DFT results

* GeSe, sheet: WC VBM depth below vacuum 4.38 eV
* Al₂GaInO₆ in R3: GGA-PBEsol unit-cell edge length a 5.035 Å, cell length c 13.42 Å
* ordered In₀.₂₅Ga₀.₇₅P in R3m: GGA-PBEsol unit-cell edge length a 3.920 Å, cell length c 38.53 Å
* ordered Ba₀.₁Sr₀.₁Ca₀.₈ in P4/m, (110) surface, 18.6 Å thick film: PET-OMAD-S (machine-learned potential) γ_surf 0.49 J m-2
* As₂CaCo₂ in I4/mmm: GGA-PBE unit-cell edge length a 4.017 Å, cell length c 10.26 Å, mass density 6.172 g cm⁻³, mean NN distance 2.496 Å, minimum interatomic distance 2.330 Å; vs observed: c = 10.273 Å (ThCr2Si2-type collapsed tetragonal, x-ray diffraction)
* ordered Ga₀.₅Al₀.₅As in R3m, Gaᵢ⁰ center, 32-atom supercell: GGA-PBE largest displacement magnitude among host-lattice atoms 0.182 Å
* Al₂GaN₃ in Cmc2₁, Ga_Al⁰ center (site 2 of 2), 48-atom supercell, elemental reference states: r²SCAN+D3(BJ) formation energy 1.97 eV
* Br₆CdCs₂Mg in P-3m1: HSE06@PBE calculated band gap 4.48 eV
* Cs₂F₆Si in Fm-3m, (110) surface, 6.3 Å thick film: r²SCAN γ_surf 0.18 J m-2
* In3Ga3Al2N8 in Cm: LDA (remark: doubtful: it includes the strain energy of another functional's geometry) ΔHf -0.73 eV per atom
* ZrAsPS6 in Pm: BLYP calculated band gap 1.17 eV
* AlInO₆Sc₂ in R3: GGA-PBEsol atomic volume 11.1 Å³ per atom
* AlCu, (11-20) film, about 8 Å thick: LDA DOS near EF (about ±0.2 eV) 0.368 states/eV per atom
* AuCu₄Y in F-43m, Hf_Y center, 1 out of 4: PET-OMat-S (machine-learned potential) substitution energy 0.40 eV
* LiMgN in P42/mmc, (101) surface, 11.5 Å film: HSE06@PBE calculated smallest valence-to-conduction band gap at the same k-point 2.240 eV; vs observed: bulk LiMgN (alloy, Fm-3m): band gap = 3.2 eV (photoacoustic spectroscopy)
* h-MgO, (0001) surface, 8.5 Å thick film: HSE calculated band gap 4.78 eV; vs observed: bulk MgO (Fm-3m): band gap = 7.77 eV